Calculated properties

DFT-PBEsol gives monoclinic In2ZnCu2Se3S2 [#8] (remark: doubtful: the gap is so narrow that the bands may be crossed or inverted) a computed VBM–CBM gap of 0.1 eV.

LAK gives cubic BiTaK2O6 [#225] (remark: doubtful: it includes the strain energy of another functional's geometry) an E_f of -2.1 eV/atom.

Experiment gives Mg3N2 (cubic, Ia-3) a density of 2.71 g/cm³ (298 K). DFT-r2SCAN gives hexagonal Mg3N2 [#194] a lattice parameter along the a axis of 3.454 Å, a lattice parameter c of 12.06 Å, a mass density of 2.689 g/cm3 and a ⟨d_NN⟩ of 2.064 Å.

DFT-r2SCAN predicts that TiTaCu2Ge4 [P4mm] has a V/N of 15 Å³ per atom.

DFT-HSE06 predicts that orthorhombic ordered K0.5Na0.5Mg0.75Zn0.25P [#42] has an electron effective mass m* of 0.21 m₀.

DFT-HSE06 gives Sr2AlNbO6 [Fm-3m] (+0.8% uniaxial strain along [110]) a computed E_g (direct) of 4.478 eV.

AM05 predicts that rhombohedral Al2AgBa [#166] has an electronic DOS in a window of about ±0.2 eV centered on the Fermi energy of 0.805 states/eV per atom and a Fermi-surface average of v_F of 4.059 10⁵ m/s.

DFT-PBEsol predicts that rhombohedral ordered Mg0.8Hg0.2S0.4Se0.6 [#160] (+2.4% shear, axes [11-20] and [0001]) has a computed VBM–CBM gap of 0.8 eV.

DFT-PBEsol predicts that trigonal Cu2HgSrAs2 [#164] has a V/N of 19 Å³ per atom.

SG4 gives hexagonal BaHOI [#186] a static dielectric constant κ of 8.

HISS predicts that orthorhombic SnNi2Zr2 [#65] ((010) biaxial strain, ε = +1.5%) has a wavenumber of the lowest-lying optical phonon at the Brillouin zone centre (negative if imaginary) of 89.89 cm⁻¹.

DFT-r2SCAN gives orthorhombic TaYN2O [#26] an E_f of -2.2 eV/atom.

MACE-MPA-0 (machine-learned potential) gives tetragonal NiRh5 [#123] (uniaxial strain ∥ [001]: -1%) a total energy per atom referenced to zero strain of 1.034 meV per atom and a uniaxial stress (tension positive) of -2.376 GPa.

rev-vdW-DF2 gives AuPS2 [Pm] a G_VRH of 14.60 GPa, an aggregate Young's modulus Y (VRH) of 37.38 GPa and a ν_VRH of 0.280.

DFT-HSE06 gives rhombohedral PtNb3Hf2 [#166] a V/N of 19 Å³ per atom.

BEEF-vdW predicts that MoCu4 [R-3m] (on the lattice of MoPd4) has an electronic DOS in a window of about ±0.2 eV centered on the Fermi energy of 0.616 states/eV per atom.

CHGNet 0.3.0 (machine-learned potential) gives rhombohedral SnPbSSe [#160] (uniaxial strain ∥ [1-100]: -0.8%) (remark: doubtful: the cells may differ in a second way, such as a distortion that only some of them made, so their differences needn't come from the stated change; without LO-TO splitting) an ω_max(Γ) of 161 cm⁻¹.

HLE16 gives orthorhombic ZrMg2O4 [#74] (remark: doubtful) an electron effective mass m* of 1.65 m₀.

BEEF-vdW gives orthorhombic BAl3P3As [#25] an electron effective mass m* of 0.42 m₀.

PBE0 gives tetragonal InCd2AgS4 [#121] a computed VBM–CBM gap of 2.4 eV.

Stillinger-Weber (force field) predicts that Cd3Hg2S4Te [R3m] has a c44 of 25.73 GPa, a ν_VRH of 0.293, an aggregate compressional wave velocity V_P of 3.930 km s⁻¹, a S-wave velocity of the polycrystalline material of 2.127 km s⁻¹ and a Debye temperature derived from elastic moduli of 237.3 K.

PET-OMat-S (machine-learned potential) gives B2PAs [P-4m2] (-0.75% biaxial strain in the (100) plane) a wavenumber of the lowest-lying optical phonon at the Brillouin zone centre (negative if imaginary) of 252.9 cm⁻¹.

PET-OMat-S (machine-learned potential) predicts that hexagonal Ni2Si3 [#194] has a K_0 of 152 GPa.

As measured, unstrained CrB2 (P6/mmm) has a band gap of 0 eV (a metal, no gap). DFT-r2SCAN gives rhombohedral CrB2 [#166] (in the MoB2 lattice) a computed VBM–CBM gap of 0.0 eV.